DFT results

r2SCAN+rVV10 gives rubidium bismuth molybdate in C2/c, No. 15 a computed energy band gap of 2.8 eV. rev-vdW-DF2 gives strontium iodide in Pnma, No. 62 a total magnetic moment per atom of 0.0 Bohr magnetons per atom. r2SCAN+rVV10 gives PdCl2 in C2/m a density of 4.29 g cm⁻³, an E_hull (compound itself excluded from the hull) of 41 meV/atom and an atomisation energy per atom of 3.03 eV/atom. Experimentally, PdCl2 (phase not stated) has a density of 4 g/cm³ (291 K) and a cohesive energy of 2.83 eV per atom (heats of formation). r²SCAN gives ullmannite-type IrSbSe in P213 a density of 10.80 g cm⁻³, an E_hull (compound itself excluded from the hull) of -120 meV/atom and an atomisation energy per atom of 4.61 eV/atom. Experiment gives IrSbSe (P213) a density of 11.04 g/cm³ (pyrite type, 298 K, ordered, X-ray density). r²SCAN predicts that CoZr3 in Cmcm, No. 63 has a density of 6.93 g cm⁻³, an E_hull (compound itself excluded from the hull) of 24 meV/atom, an atomisation energy per atom of 5.58 eV/atom and a density of states at the Fermi level of 0.98 per eV per atom. In experiments on CoZr3 (Cmcm), the density is 7.07 g/cm³ (PuBr3 (BRe3) type). r2SCAN+rVV10 gives rhenium ditelluride in F-43m, No. 216 a V/N of 25 Å³/atom. HSE06 gives Th2N2Te in I4/mmm, No. 139 a V/N of 22 Å³/atom. Experiment gives it a volume of 21.81 Å³/atom (diffraction). HISS predicts that ZrSeO3F2 in Pnma, No. 62 has a computed HISS band gap of 6.23 eV and a computed HISS minimum direct gap minus fundamental gap of 0.00 eV. PBEsol, harmonic gives SnMoTi in Cmcm, No. 63 (element: Sn) a PBEsol rms displacement of Sn along one axis at 298 K of 0.068 Å. PBEsol predicts that Ir2SrSiP in I4mm, No. 107 has a V/N of 17 Å³/atom. r²SCAN predicts that β-MoB in Cmcm has an E_form of -0.5 eV/atom. Experimentally, MoB (phase not stated) has a formation enthalpy of -88 kJ/mol. r2SCAN, from the Fermi surface predicts that Sc8B2C3 in R-3m, No. 166 has a mean free-carrier plasma frequency ωpl of 2.44 eV. r²SCAN predicts that Sc5B6 in R-3m, No. 166 has a total magnetic moment per atom of 0.1 Bohr magnetons per atom. r²SCAN predicts that In2Mg2SrN4 in Cm, No. 8 has a V/N of 15 Å³/atom. r²SCAN predicts that Na2Pt2B in P4/mbm has a computed energy band gap of 0.0 eV. PBEsol gives Y2PdPt in Fm-3m a V/N of 21 Å³/atom. r2SCAN+rVV10 predicts that AlGaRu in P4/mmm, No. 123 has an E_hull (compound itself excluded from the hull) of 44 meV/atom. HSE06 predicts that Sn4Hg6Na3F23 in P1, No. 1 has a computed smallest direct gap of 3.61 eV. LDA gives LiMgCl3 in C2/m an inverse absorption coefficient α⁻¹ at 30.4 nm from time-dependent density functional theory of 371.4 nm, an inverse absorption coefficient α⁻¹ at 58.4 nm from time-dependent density functional theory of 11.9 nm, a TDDFT reflectance at 30.4 nm of 0.25 %, a TDDFT reflectance at 58.4 nm of 8.1 % and a ratio of the absorption depth at 30.4 nm to that at 58.4 nm of 31.3. r²SCAN gives CmCl3 in P6_3/m, No. 176 a highest magnetic moment on any atom of 6.77 μB, a Js of 0.00 T and an energy gain of the FM state over the most stable alternative spin configuration of -1 meV per magnetic atom. r2SCAN, of the electrons alone, at long wavelengths predicts that ZnBi2Cs2S5 in Pnma, No. 62 has a Δn of 0.575 and a refractive index n of 2.487. r²SCAN gives RbCdCO3F in P-6m2, No. 187 a V/N of 15 Å³/atom. Measurements on RbCdCO3F (P-6c2) find a volume of 15.23 Å³/atom (293 K, diffraction). r2SCAN+rVV10 gives NbCuCs2Te4 in Fddd, No. 70 a computed energy band gap of 1.4 eV. r²SCAN gives NaSn3As4 in R-3m a density of 5.84 g cm⁻³, an E_hull (compound itself excluded from the hull) of 65 meV/atom, an atomisation energy per atom of 2.95 eV/atom and a density of states at the Fermi level of 0.35 per eV per atom.